First-principles data

formula & space group & case & method & remark & result & experiment \\
\hline
TiN & I4/mmm, tetragonal & - & PBE & doubtful: it includes the strain energy of another functional's geometry & enthalpy of formation -1.3 eV atom⁻¹ & TiN (NaCl type, Fm-3m): formation enthalpy = -336 kJ/mol (298 K) \\
D019 Fe3Sn & P63/mmc & +1% biaxial strain in the (0001) plane & PBE & - & strain perpendicular to the (0001) plane -0.709 % & - \\
CaMgNH & I-4m2, tetragonal & at the lattice parameters of CaMgNF & PBE+rVV10L & - & directionally averaged hole effective mass (harmonic mean) 1.064 m_e & - \\
AgCd$_2$CCl & Imma, orthorhombic & Ima2 configuration & PBE+D3(BJ) & doubtful: it includes the strain energy of another functional's geometry & energy relative to the P4mm ordering -9.516 meV per atom & - \\
Pt$_3$NiGeSi$_3$ & Pm, monoclinic & - & PET-OMat-S (machine-learned potential) & - & enthalpy of formation -0.6 eV atom⁻¹ & - \\
Cd$_4$CuGaO$_6$ & P2/m, monoclinic & pressurized to 4.5 GPa & PBEsol & - & maximum first-shell bond length around gallium 1.940 Å; volume change -3.888 % & - \\
Hf2SiC & P4/mmm & - & PBE & - & crystal density 10.37 g/cm3; mean distance to the closest neighbouring atom 2.508 Å; lattice parameter along the a axis 3.547 Å; unit-cell parameter c 5.056 Å; mean distance between the hafnium site and the 6 closest atoms 2.515 Å & - \\
Sb$_2$AsPO$_{10}$ & C2, monoclinic & uniaxial [001] strain of -2.25% & PBE & - & maximum first-shell bond length around phosphorus 1.559 Å; average lateral strain 0.164 % & - \\
CsKCrF$_6$ & F-43m, cubic & at the lattice parameters of CsKMoF$_6$ & PW91 & - & net spin moment 0.2 μB/atom & - \\
Ag$_4$LiF$_5$ & R-3m, rhombohedral & - & PBEsol & doubtful & mean density of states in a window of roughly ±0.2 eV centred on E$_F$ 0.066 states/eV per atom & - \\
ordered Sn$_{0.5}$Ge$_{0.5}$O$_2$ & Cmmm, orthorhombic & +2.25% shear, axes [010] and [001] & PBE & - & calculated E$_{gap}$ 0.6 eV & - \\
α-Sn & - & (001) biaxial strain, ε$_∥$ = +1.5%, ε$_⊥$ = 0 & WC & - & mean density of states in a window of roughly ±0.2 eV centred on E$_F$ 0.095 states/eV per atom & - \\
Zr$_2$OsCu & P4/mmm, tetragonal & - & PBE & - & calculated E$_{gap}$ 0.0 eV & - \\
delafossite CuInO$_2$ & - & biaxial ε$_∥$ = -1%, (0001) plane & PET-OMat-S+D3(BJ) (machine-learned potential) & - & volume per atom 14 Å³/atom & unstrained CuInO2 (R-3m): volume = 13.60 Å³/atom (diffraction) \\
ordered Sc$_{0.5}$In$_{0.5}$N & I4$_1$/amd, tetragonal & - & PET-OMAD-S (machine-learned potential) & - & lowest ω$_{opt}$(Γ) (< 0 if imaginary) 144.0 cm⁻¹ & - \\
B2 RuAl & Pm-3m & - & PBEsol & without LO-TO splitting & highest-frequency Γ mode without LO–TO splitting 324 cm⁻¹ & - \\
CrTaNbC$_3$ & P3m1, trigonal & - & LDA & - & enthalpy of formation -0.4 eV atom⁻¹ & - \\
HfTa$_2$NbC$_4$ & Cm, monoclinic & - & r²SCAN & - & lattice parameter along the a axis 10.58 Å; b lattice parameter 3.186 Å; unit-cell parameter c 5.519 Å; crystal density 12.35 g/cm3; mean distance to the closest neighbouring atom 2.239 Å; cell angle beta (conventional cell) 100.1 ° & - \\
InTe & R3m, rhombohedral & - & PBE+D3(BJ) & - & lattice parameter along the a axis 4.326 Å; unit-cell parameter c 26.05 Å; crystal density 5.720 g/cm3; mean distance to the closest neighbouring atom 2.826 Å; minimum In–neighbor distance d$_{min}$ 2.789 Å & InTe (tetragonal, I4/mcm): density = 6.29 g/cm³ \\
HfNbCN & R3m, rhombohedral & - & r²SCAN & - & mean density of states in a window of roughly ±0.2 eV centred on E$_F$ 0.325 states/eV per atom; average Fermi velocity 6.702 10⁵ m/s & - \\
TiTaAl6 & Cmmm & +1.5% biaxial strain in the (001) plane & LDA & - & maximum first-shell bond length around tantalum 2.877 Å; strain perpendicular to the (001) plane -0.347 % & - \\
SnPt$_2$Se$_6$ & P-3m1, trigonal & biaxial ε$_∥$ = +1%, (0001) plane & r²SCAN+D3(BJ) & - & volume per atom 23 Å³/atom & - \\
Hf$_3$Nb$_2$WN$_6$ & Cmmm, orthorhombic & - & PBEsol & - & crystal density 12.63 g/cm3; mean distance to the closest neighbouring atom 2.201 Å; lattice parameter along the a axis 4.414 Å; b lattice parameter 13.26 Å; unit-cell parameter c 4.441 Å; mean distance between the hafnium site and the 6 closest atoms 2.213 Å & - \\
ZrGe$_2$SiO$_8$ & C2, monoclinic & ordered C2 structure with 100% unlike-atom pairs & PBEsol & - & calculated E$_{gap}$ 4.4 eV & - \\
SnCSi & Cm, monoclinic & - & PBE & - & crystal density 5.165 g/cm3; mean distance to the closest neighbouring atom 2.095 Å; lattice parameter along the a axis 12.30 Å; b lattice parameter 3.484 Å; unit-cell parameter c 5.190 Å; cell angle beta (conventional cell) 113.3 ° & - \\
SnPb$_2$SiGe$_4$ & Amm2, orthorhombic & biaxial ε$_∥$ = +0.75%, (010) plane & r²SCAN & - & maximum first-shell bond length around tin 2.667 Å; strain perpendicular to the (010) plane -0.390 % & - \\
TaMoIn$_6$ & P4/mmm, tetragonal & (100) biaxial strain, ε$_∥$ = +1.5%, ε$_⊥$ = 0 & PBE & - & net spin moment 0.1 μB/atom & - \\
half-Heusler HfNiSi & - & uniaxial [001] strain of +0.75% & GW (G0W0@PBEsol) & - & calculated E$_{gap}$ 1.2 eV & - \\
Sb$_2$SeTe$_2$ & R3m, rhombohedral & - & LDA & - & C$_{33}$ 61.12 GPa; C$_{44}$ 40.81 GPa; VRH Poisson's ratio 0.245 & - \\
ordered Mg$_{0.5}$Zn$_{0.5}$O & P3m1, trigonal & ordered P3m1 structure with 17% unlike-atom pairs & WC & doubtful: it includes the strain energy of another functional's geometry & energy difference ΔE with respect to the P3m1 arrangement having 33% dissimilar-atom pairs 2.312 meV per atom & - \\
ordered In$_{0.5}$Ga$_{0.5}$S & P-6m2, hexagonal & at the lattice parameters of InGaSe$_2$ & PBE+D3 & - & lowest ω$_{opt}$(Γ) (< 0 if imaginary) -54.05 cm⁻¹ & - \\
ordered Ge$_{1.5}$Si$_{1.5}$N$_4$ & R3, rhombohedral & biaxial ε$_∥$ = -4.5%, (0001) plane & PBE & - & electron band mass 0.40 m_e & - \\